First-principles data

RuW [Imma, #74] by PET-OMat-S (machine-learned potential) -> volume 15.4 Å³/atom
In7GaAs4Bi4 [Pm] by r²SCAN -> shortest Bi–neighbor distance in the first coordination shell 2.728 Å, longest Bi–neighbour distance in the first coordination sphere 2.932 Å
NiAs-type NbS [P63/mmc] by vdW-DF3-opt1 -> volume 15.4 Å³/atom; vs experimental value: volume 15.42 Å³/atom (diffraction)
Pb$_2$Ba [Pnma, #62] by r²SCAN -> volume 38.8 Å³/atom
PdCoB$_2$ [P2$_1$/c, #14], +1% axial strain in the [010] direction by BEEF-vdW -> average DOS within approximately ±0.4 eV of the Fermi level 0.476 states/eV per atom
AgCuBi$_2$O$_4$ [P$\bar{6}$m2, #187], using the Y$_2$CuAgO$_4$ cell parameters by EV93 -> calculated direct band gap 1.690 eV
TiWNbC3 [P3m1] by WC -> average DOS within approximately ±0.2 eV of the Fermi level 0.378 states/eV per atom
SmCoGa [P4/nmm] by PBEsol -> volume 19.1 Å³/atom; vs experimental value: SmCoGa (Pnma): volume 18.65 Å³/atom (diffraction)
Ni$_4$CoFe$_3$ [C2/m, #12], using the Fe$_3$CoPd$_4$ cell parameters by PBEsol (remark: doubtful) -> average DOS within approximately ±0.2 eV of the Fermi level 0.912 states/eV per atom, spin polarization near E$_F$ -62.33 %
RhV [Pmma, #51] by PET-OMAD-S (machine-learned potential) -> softest optical mode frequency at q = 0 (negative if unstable) -64.17 cm^-1
MoSi$_4$C$_5$ [R3m, #160], (0001) in-plane biaxial strain of -0.5% by MACE-MPA-0 (machine-learned potential) -> strain energy E$_s$ 0.750 meV/atom, avg. in-plane stress (+ = tension) -2.208 GPa
NbMoRuCo [F-43m], +2.4% uniaxial strain along [111] by SevenNet-0 (machine-learned potential) -> strain energy E$_s$ 4.087 meV/atom, uniaxial stress (tension positive) 3.682 GPa
cubic Cu$_3$N, (110) in-plane biaxial strain of +0.8% by LC-ωPBE -> calculated direct band gap 5.754 eV; vs experimental value: Cu3N (Pm-3m): smallest direct gap 1.9 eV (direct Tauc gap, N-rich film sputtered in N2+Ar at 5.0 Pa, surface oxidised, transmission)
rock-salt CdS [Fm$\bar{3}$m, #225] by PBEsol -> energy relative to the P3m1 phase 83.38 meV/atom
InSH [Pm, #6], -2% axial strain in the [001] direction by SCAN+rVV10 -> hole conductivity effective mass (directional harmonic mean) 2.435 mₑ
TaK$_2$Br$_6$ [Fm$\bar{3}$m, #225], (001) in-plane biaxial strain of -0.75% by r²SCAN -> theoretical density 4.298 g/cm³, average nearest-neighbor distance ⟨d$_{NN}$⟩ 2.807 Å, shortest Ta–neighbor distance in the first coordination shell 2.556 Å, longest Ta–neighbour distance in the first coordination sphere 2.565 Å, lattice strain Δd/d$_0$ of the (001) planes 0.838 %
CrTaTi [Imma, #74] by OFR2 -> average DOS within approximately ±0.2 eV of the Fermi level 0.936 states/eV per atom
Cu$_4$GeSb$_3$ [Pm$\bar{3}$m, #221] by GAM -> volume 20.3 Å³/atom
HfZrO4 [P-4m2], +1.2% biaxial strain in the (001) plane by r²SCAN -> volume 11.3 Å³/atom
ZrHf$_3$O$_8$ [I$\bar{4}$2m, #121], +2% biaxial strain parallel to (001), zero out-of-plane strain by LDA -> electron effective mass m* 0.78 mₑ
Pd$_3$La [P6$_3$/mmc, #194] by PBEsol+SOC -> average DOS within approximately ±0.4 eV of the Fermi level 0.472 states/eV per atom
ZnCuO$_2$ [P3m1, #156], -1% axial strain in the [1$\bar{1}$00] direction by PET-OMat-S (machine-learned potential) -> volume 12.0 Å³/atom
VHf$_6$Sb$_2$ [P$\bar{6}$2m, #189], shear strain of +5.4% between the [1$\bar{1}$00] and [0001] directions by PBEsol -> average DOS within approximately ±0.2 eV of the Fermi level 0.765 states/eV per atom, strain energy E$_s$ 15.66 meV/atom, shearing stress 4.491 GPa
Cd$_3$SbI$_3$ [Pm, #6] by HSE12 -> calculated E$_{gap}$ 1.77 eV